DFT results

We ran LDA on Ga4PN3 [P-43m] and found that its V/N is 13 Å³/atom.
We ran r2SCAN on In3GaP4 [No. 215] and found that its V/N is 24 Å³/atom.
We ran r2SCAN on cubic Cs2ZrI6 and found that its V/N is 46 Å³/atom.
We ran PBEsol on AgGaTe2 [No. 122] and found that its V/N is 30 Å³/atom. In the lab, it shows a volume of 29.51 Å³/atom (diffraction).
When phenacite-type Ge3N4 is calculated with r2SCAN, the V/N is 12 Å³/atom.
We ran PBEsol on GeSi2N4 [No. 74] and found that its V/N is 9 Å³/atom.
We ran PET-OMat-S (machine-learned potential) on Ni2Si [No. 69] and found that its V/N is 11 Å³/atom. In experiments on Ni2Si (P63/mmc), the volume is 10.51 Å³/atom (diffraction).
We ran PBE on TiSiO4 [No. 65] and found that its V/N is 9 Å³/atom.
We ran MS2 on PbGe [No. 216] and found that its V/N is 32 Å³/atom.
We ran AM05 on PbSiO4 [No. 31] and found that its V/N is 11 Å³/atom.
When WMoReS6 [Cm] is calculated with rev-vdW-DF2, the V/N is 18 Å³/atom.
We ran r2SCAN on TiNiCd [No. 189] (remark: doubtful: it relaxed to a cell whose proportions differ from the given one's by over 8%) and found that its V/N is 15 Å³/atom.